Calculated properties

compound, symmetry, system, theory, remark, result, lab value
orthorhombic Sr3In4, Immm, -, PET-OMAD-S (machine-learned potential), -, cell volume per atom 32 A^3/atom, -
tetragonal K2ZnO2, I4/mmm, -, EV93, -, average ε∞ 2.726; orientationally averaged refractive index in the long-wavelength limit 1.651; birefringence Δn (ne − no) 0.117, -
cubic YZn4Ag, F-43m, constrained to the YPd4Ag lattice, r2SCAN meta-GGA, -, D(E) averaged from about 0.2 eV below to about 0.2 eV above EF 0.491 states/eV per atom; isotropically averaged Drude plasma energy 5.433 eV; orientationally averaged ρλ figure of merit 11.43 10⁻¹⁶ Ω m², -
rhombohedral Zr3TaC2N2, R-3m, biaxially strained by -1.5% in the (0001) plane, PET-OMat-S (machine-learned potential), -, cell volume per atom 12 A^3/atom, -
orthorhombic SrBr2, Pnma, -, HSE06 hybrid DFT, -, lattice parameter along the a axis 11.43 Å; b-axis lattice constant 4.787 Å; c 7.829 Å; crystal density 3.836 g/cm^3; mean NN distance 3.108 Å; mean nearest-neighbour (NN) distance of bromine for a coordination number of 3 3.126 Å, "a = 11.42, b = 4.3, c = 9.2 Å (diffraction, on the paper's own axes); SrBr2 (P4/n): density 4.216 g/cm³ (297 K)"
cubic Hf2RuRh, Fm-3m, -, HSE06 hybrid DFT, without LO-TO splitting, highest Γ-point phonon frequency 169 1/cm, -
rock-salt PbSe, -, at 6 gigapascals, GGA-PBEsol, -, calculated bandgap energy 0.0 eV, "PbSe (cubic, Fm-3m) at ambient pressure: band gap 0.27 eV (300 K)"
tetragonal BaPdZn2Si, I4mm, +1.5% shear deformation between [110] and [001], rVV10, -, calculated bandgap energy 0.0 eV, -
orthorhombic Ta2RuAl, Immm, -, GGA-PBEsol, -, Poisson's ratio νH in the Hill approximation 0.296; longitudinal wave velocity of the polycrystalline aggregate 5.127 km s⁻¹; S-wave velocity of the polycrystalline material 2.759 km s⁻¹; Debye temperature derived from elastic moduli 366.4 K, -
monoclinic KSeO2F, P21/m, "ε_[100] = +0.8%, uniaxial", OFR2, -, cell volume per atom 18 A^3/atom, -
NbAl7, P2/m, -, r2SCAN meta-GGA, -, cell volume per atom 16 A^3/atom, -
monoclinic HfSnGe2O8, Cm, -, GGA-PBEsol, without LO-TO splitting, highest Γ-point phonon frequency 790 1/cm, -
NaHS, P21/m, -, r²SCAN+D3(BJ), -, calculated minimum direct energy gap 4.083 eV, -
monoclinic HgZnCdSe3, Cc, "ε_[010] = -1%, uniaxial", HSE06 hybrid DFT, -, frequency of the lowest Γ-point optical mode (negative values denote imaginary frequencies) 30.04 1/cm, -
rhombohedral ordered ZnS0.5Se0.5, R3m, "+2% (0001) biaxial strain, out-of-plane dimension fixed", r2SCAN meta-GGA, -, calculated bandgap energy 1.9 eV, -
tetragonal CoNiZnGa, I-4m2, -, HSE06 hybrid DFT, -, E_f -0.1 eV/atom, -